{"compound": "YAgSSe", "space_group": "Cmm2", "system": "+2.25% uniaxial strain along [010]", "method": "r2SCAN+D3(BJ)-ATM", "V/N [Å³/atom]": 23.1}
{"compound": "ZnAs2", "space_group": "P-3m1", "method": "MACE-MPA-0 (machine-learned potential)", "V/N [Å³/atom]": 19.7, "experimental value": "ZnAs2 (P21/c): volume 23.29 Å³/atom (diffraction)"}
{"compound": "LaAgZn2", "space_group": "F-43m", "method": "HISS", "V/N [Å³/atom]": 21.6}
{"compound": "ordered LiTe0.5S1.5", "space_group": "Cc", "method": "r2SCAN", "remark": "doubtful: it relaxed to a cell whose proportions differ from the given one's by over 8%", "V/N [Å³/atom]": 21.5}
{"compound": "PbC2Si5", "space_group": "Cm", "method": "PET-MAD-S 1.6 (machine-learned potential)", "remark": "doubtful: it relaxed to a cell whose proportions differ from the given one's by over 8%", "V/N [Å³/atom]": 15.9}
{"compound": "HfVInC", "space_group": "P-3m1", "method": "r2SCAN+D3(BJ)", "V/N [Å³/atom]": 15.3}
{"compound": "Pt2Ag2Zn", "space_group": "I4/mmm", "method": "LDA", "V/N [Å³/atom]": 14.8}
{"compound": "LaLuCo2Si2", "space_group": "Imma", "system": "-1.2% strain applied along the [100] axis", "method": "r2SCAN", "V/N [Å³/atom]": 18.4}
{"compound": "ordered Cs2Te0.5Se0.5S2", "space_group": "Cm", "method": "SevenNet-l3i5 (machine-learned potential)", "V/N [Å³/atom]": 39.4}
{"compound": "CaZn2GaAl", "space_group": "I-4m2", "method": "PET-OMAD-S (machine-learned potential)", "V/N [Å³/atom]": 18.4}
{"compound": "V3Cu2", "space_group": "I4/mmm", "system": "under 3 GPa pressure", "method": "AM05", "V/N [Å³/atom]": 12.2}
{"compound": "Cu4AlSn", "space_group": "F-43m", "method": "PBEsol", "V/N [Å³/atom]": 13.8}
{"compound": "Au3Cu2Sn", "space_group": "R32", "method": "r2SCAN+SOC", "V/N [Å³/atom]": 18.1}
{"compound": "TiOsGa2", "space_group": "F-43m", "method": "PBEsol", "V/N [Å³/atom]": 14.4}
{"compound": "AlBN2", "space_group": "P-4m2", "method": "WC", "V/N [Å³/atom]": 8.1}
{"compound": "ordered Ag2ZrSe1.5S1.5", "space_group": "Cm", "method": "PBEsol0+SOC", "V/N [Å³/atom]": 22.1}
{"compound": "magnesium cyanamide (MgCN2)", "space_group": "R-3m", "method": "AM05", "V/N [Å³/atom]": 11.1}
{"compound": "cubic silicon nitride", "method": "r2SCAN+D3(BJ)", "V/N [Å³/atom]": 8.2, "experimental value": "Si3N4 (P63/m): volume 10.39 Å³/atom (200 K, diffraction)"}
{"compound": "Ga3Pt2", "space_group": "P-3m1", "method": "rSCAN", "V/N [Å³/atom]": 16.4, "experimental value": "volume 15.95 Å³/atom (diffraction)"}
{"compound": "anti-NiAs-type MoH", "method": "r2SCAN-L", "V/N [Å³/atom]": 8.8}
{"compound": "BaNbP2O8", "space_group": "C2/m", "method": "r2SCAN+rVV10", "V/N [Å³/atom]": 14.3}
{"compound": "Zn3Y6Al2In", "space_group": "Immm", "method": "PET-OMat-S (machine-learned potential)", "V/N [Å³/atom]": 23.8}
{"compound": "Sc2BiTe", "space_group": "C2/m", "method": "HSE06", "V/N [Å³/atom]": 26.0}
{"compound": "Sc2CuAg", "space_group": "P4/mmm", "method": "PET-OMAD-S (machine-learned potential)", "V/N [Å³/atom]": 18.0}